Formula & Symmetry & Case & observed & Functional & Remark & Result \\
\hline
(110)-oriented OSZn$_2$ surface & I$\bar{4}$2d, #122 & 7.0 Å film & - & rMS-RPBEl & - & E$_{vac}$ − E$_{CBM}$ 3.79 eV \\
ZnTa$_2$O$_6$ (zinc tantalate) & P4$_2$/mnm, #136 & - & - & PBEsol & - & elastic tensor component C$_{13}$ 152.6 GPa; elastic tensor component C$_{33}$ 382.7 GPa; elastic tensor component C$_{44}$ 79.39 GPa; Poisson's ratio ν$_H$ in the Hill approximation 0.315; longitudinal wave velocity of the polycrystalline aggregate 6.120 km/s; polycrystalline shear wave velocity 3.182 km/s \\
In3GaAl3P7 & Imm2 & neutral In vacancy (site 3 of 3), 28-atom cell, from the pure elements & - & vdW-DF3-opt2 & doubtful: it includes the strain energy of another functional's geometry & formation energy 3.98 eV \\
(10$\bar{1}$0)-oriented ordered YPt$_2$In$_{0.5}$Ga$_{0.5}$ surface & P$\bar{3}$m1, #164 & 11.5 Å film & - & LDA & doubtful: it includes the strain energy of another functional's geometry & surface formation energy 1.91 J/m2 \\
β-molybdenum digermanide & - & $\mathrm{Pt_{Ge}}$, 1 in 18 & - & r²SCAN & - & substitution energy E$_{sub}$ 1.26 eV \\
CoB$_2$O$_4$ (cobalt metaborate) & C2/c, #15 & - & - & PBEsol & not the ground state & Voigt–Reuss–Hill shear modulus 120.6 GPa; Hill-averaged Young's modulus 304.5 GPa; largest single-site spin moment (m$_{max}$) 2.563 μ_B; Poisson's ratio ν$_H$ in the Hill approximation 0.263 \\
hexagonal tungsten disilicide & P6$_2$22, #180 & $\mathrm{Sc_{W}}$, 1 in 9 & - & r²SCAN & - & substitution energy E$_{sub}$ -0.33 eV \\
(100)-oriented AlScTiZr surface & P4/nmm, #129 & 10.4 Å film & - & HSE06 & - & work function Φ 3.51 eV \\
GaAl3N2Sb2 & Cmm2 & S substituting for Sb, 1 in 8 & - & MS-B86bl & doubtful: it includes the strain energy of another functional's geometry & substitution energy E$_{sub}$ -0.92 eV \\
(100)-oriented Pt$_3$W surface & Pmmn, #59 & 9.1 Å film & - & optB88-vdW & - & work function Φ 5.63 eV \\
B$_2$LaO$_6$Sc & R$\bar{3}$, #148 & $\mathrm{Ba_{La}}$, 1 in 4 & - & r2SCAN+D3(BJ)-ATM & - & substitution energy E$_{sub}$ 4.29 eV \\
GaPtSr & P6$_3$/mmc, #194 & $\mathrm{Cd_{Ga}}$, 1 in 8 & - & r²SCAN & - & average DOS within approximately ±0.4 eV of the Fermi level 0.529 states/eV per atom \\
LiSnAs & R-3m & - & - & HSE06 & - & calculated band gap 0.00 eV \\
CuPt$_7$ & Fm$\bar{3}$m, #225 & - & - & rev-vdW-DF2 & - & average DOS within approximately ±0.4 eV of the Fermi level 1.181 states/eV per atom \\
CoPtSe$_4$ & P2/m, #10 & sheet, 3 layers & - & rVV10 & - & work function Φ 5.60 eV \\
Cs2UI4Br2 & I4/mmm & - & - & PET-OMat-S (machine-learned potential) & doubtful: the cell and its end members may not have kept one structure & alloy formation enthalpy from the Fm$\bar{3}$m parent compounds Cs$_2$UBr$_6$ and Cs$_2$UI$_6$ 0.637 meV atom⁻¹ \\
(100)-oriented Ag$_2$Zr surface & I4/mmm, #139 & 3.5 Å film & - & PBEsol & - & average DOS within approximately ±0.2 eV of the Fermi level 0.715 states/eV per atom \\
Ba3SiO & Pnma & - & band gap = 0.62 eV (orthorhombic inverse perovskite, ceramic, 300 K, diffuse reflectance) & HSE06 & - & calculated maximum gap around the Fermi energy 0.694 eV; calculated E$_{LUMO}$ − E$_{HOMO}$ 0.694 eV \\
Zr3N & P-31c & - & - & r²SCAN & - & average DOS within approximately ±0.4 eV of the Fermi level 0.752 states/eV per atom \\
(110)-oriented cesium sodium iron chloride double perovskite surface & - & 10.9 Å film & Cs2NaFeCl6 (Fm-3m): optical gap = 2.1 eV (roughly, at room temperature, by optical absorption and photoluminescence, on a single crystal) & HISS & - & calculated band gap 3.43 eV \\
LuS$_2$Tl & R$\bar{3}$m, #166 & - & - & HSE06 & - & volume per atom 25.5 Å³ per atom \\
FeIr$_3$ & Pm$\bar{3}$m, #221 & $\mathrm{Pt_{Ir}}$, 8.33% Pt & - & r²SCAN & - & average DOS within approximately ±0.4 eV of the Fermi level 0.805 states/eV per atom; spin polarization ratio near the Fermi energy 20.94 % \\
ordered Sn$_{0.2}$Si$_{0.8}$C & Cm, #8 & $\mathrm{Ge_{Si}}$ (site 1 of 4), 1 in 12 & - & MACE-MPA-0 (machine-learned potential) & - & substitution energy E$_{sub}$ 1.21 eV \\
N$_4$Nb$_2$TaV & P$\bar{6}$m2, #187 & $\mathrm{W_{V}}$, 1 in 4 & - & HISS+SOC & - & average DOS within approximately ±0.4 eV of the Fermi level 0.094 states/eV per atom \\